First-principles data

Ag2HgPbTe4 in I-42m by r2SCAN+SOC => average volume per atom 34.7 Å3/atom
InBiTa2O8 in P-1 by DFT (PBEsol) => formation enthalpy -2.33 eV per atom
ZnSiN2 in R-3m, +0.5% uniaxial strain along [0001] by DD-r2SCANH => computed bandgap energy 4.01 eV
cubic CdS in F-43m by hybrid DFT (HSE06) => computed Eg (direct) 2.095 eV [observed: band gap 2.4 eV (sphalerite)]
InSb2O4Br in P4/mmm by DFT (r2SCAN) => lowest photon energy hν with α ≥ 10 μm⁻¹ 3.143 eV, R(589 nm) 20.67 %, refractive index at 589 nm 2.667, optical extinction coefficient at a wavelength of 589 nm 0.033, refractive index at 193 nm 1.796, optical extinction coefficient at a wavelength of 193 nm 2.138
HgZn3Se3Te in R3m by Stillinger-Weber (force field) => elastic stiffness coefficient c44 19.44 GPa, Poisson's ratio from the Hill-averaged bulk and shear moduli 0.327, polycrystalline longitudinal sound velocity 4.007 km/s, isotropic aggregate VS 2.031 km/s, θD^el 230.7 K
TiFe3Al2 in P4/mmm by DFT (PBEsol) => electronic density of states near the Fermi level (within about 0.2 eV) 0.971 states/eV per atom, near-EF spin polarization -55.01 %, highest spin moment of any atom 0.949 μ_B
Si4Ge3Sn in R3m by DFT (r2SCAN) => formation enthalpy 0.08 eV per atom
Na2TeI6 in P-31m by HSE06+D3 => average volume per atom 41.3 Å3/atom
AlB2-type BaGa2 by HSEsol+SOC => computed bandgap energy 0.00 eV
InB4P5 in R3m by DFT (PBEsol) (remark: without LO-TO splitting) => highest phonon wavenumber at q = 0 (without LO–TO splitting) 799 cm-1
Y3Zn2CdIn6 in C2/m, +2% uniaxial strain along [010], other dimensions held by DFT (r2SCAN) => electronic density of states near the Fermi level (within about 0.4 eV) 0.345 states/eV per atom, strain-induced change in total energy 3.260 meV per atom, uniaxial stress σ (positive in tension) 2.249 GPa
NbAu in Pmma by hybrid DFT (HSE06) => lowest zone-center optical phonon frequency (negative if imaginary) 60.60 cm-1
Mg5Y in Cmmm, +2.4% shear strain between [001] and [100] by HSE12s (remark: without LO-TO splitting) => highest phonon wavenumber at q = 0 (without LO–TO splitting) 237 cm-1
Mg6Rh2Pd in P-3m1 by r2SCAN+SOC => formation enthalpy -0.43 eV per atom
LiTaIrAl in F-43m by DFT (r2SCAN) => static εr 31.0
Mg3Ir2RhGa3 in P-62m by vdW-DF-cx => formation enthalpy -0.45 eV per atom
NiCr2SnO6 in R3 by r2SCAN+rVV10 => magnetic moment 0.40 Bohr magnetons per atom
NaH2N in P-421m, -1% biaxial strain in the (001) plane by HSE06+D3 (remark: without LO-TO splitting) => highest phonon wavenumber at q = 0 (without LO–TO splitting) 3443 cm-1 [observed: unstrained NaH2N (Fddd): highest zone-centre phonon 3261 cm⁻¹ (powder, 295 K, Raman spectroscopy)]
RbLi2SbBr6 in R-3 by mBEEF => formation enthalpy -1.43 eV per atom
Ba2ZnAu in P3m1 by DFT (LDA) (remark: doubtful: it includes the strain energy of another functional's geometry) => formation enthalpy -0.24 eV per atom
MnCo2Ge in Fm-3m, -4.5% biaxial strain in the (001) plane by hybrid DFT (HSE06) => magnetic moment 1.33 Bohr magnetons per atom [observed: unstrained MnCo2Ge (L21, Fm-3m): saturation moment per atom 1.28 μB (spontaneous magnetisation at 4.2 or 5 K)]
Ba2Se2S in Cmc21 by DFT (PBEsol) => bulk modulus 38 GPa
Pd9Ag2Au in P-3m1 by DFT (r2SCAN) => density 12.26 g/cc, mean nearest-neighbour distance 2.792 Å, a-axis length 5.586 Å, lattice constant c 6.868 Å, average distance between Ag and its 12 nearest neighbours 2.797 Å, average distance between Au and its 12 nearest neighbours 2.796 Å